DFT results

Q: What does PBE+D3(BJ) give for Sc2SeTe2 [R-3m]?
A: The volume per atom is 26 A^3/atom.

Task: estimate the LDA result for Ag2 In1 [R3m, #160].
Answer: volume per atom 18 A^3/atom

Q: What does PBEsol give for B1 Ni2 [I4/mcm, #140]?
A: The volume per atom is 8 A^3/atom.
In the lab, B1 Ni2 (I4/mcm) shows a volume of 8.82 Å³/atom (diffraction).

Q: What does PBEsol+D3(BJ) give for Li2Ga [Cmcm]?
A: The volume per atom is 14 A^3/atom.
In experiments on it, the volume is 15.83 Å³/atom (diffraction).

Q: What does PBE+D3(BJ) give for Cu1 Ga1 I4 [C2/m, #12]?
A: The volume per atom is 31 A^3/atom.
In the lab, Cu1 Ga1 I4 (I-4) shows a volume of 35.91 Å³/atom (diffraction).

Q: What does SevenNet-0 (machine-learned potential) give for Li2 Nb1 O6 Ta1 [I4mm, #107]?
A: The volume per atom is 13 A^3/atom.

Task: estimate the PET-OMat-S (machine-learned potential) result for Al1 Ga2 In3 N6 [P31m, #157].
Answer: volume per atom 14 A^3/atom

Task: estimate the PET-OMAD-S (machine-learned potential) result for ordered In0.75Ga0.25Se [I-42m, #121].
Answer: volume per atom 26 A^3/atom

Task: estimate the MACE-MPA-0+D3(BJ) (machine-learned potential) result for O1 Zn1 [Pm-3n, #223].
Answer: volume per atom 15 A^3/atom
In the lab, O1 Zn1 (P63mc) shows a volume of 11.90 Å³/atom (298 K, diffraction).

Q: What does GFN1-xTB (tight binding) give for C5 Si6 Sn1 [Pmm2, #25]?
A: The volume per atom is 13 A^3/atom.

Task: estimate the PET-OMat-S (machine-learned potential) result for Nb5 S2 Se2 [C2/m, #12].
Answer: volume per atom 18 A^3/atom

Q: What does PET-MAD-S 1.6 (machine-learned potential) give for Nb1 Si4 Ti1 Zr2 [Pm, #6]?
A: The volume per atom is 16 A^3/atom.

Q: What does r2SCAN+D3(BJ)-ATM give for CaBiS2F [P4/nmm]?
A: The volume per atom is 21 A^3/atom.

Q: What does MACE-MPA-0 (machine-learned potential) give for Ge1 Si5 [P2/m, #10]?
A: The volume per atom is 21 A^3/atom.

Q: What does PET-MAD-S 1.6+D3(BJ) (machine-learned potential) give for MgCl2 [Pmma]?
A: The volume per atom is 23 A^3/atom.
Measurements on MgCl2 (P-3m1) find a volume of 22.68 Å³/atom (diffraction).

Q: What does PBEsol give for Hf1 Se2 Si2 Zr1 [P4mm, #99]?
A: The volume per atom is 18 A^3/atom.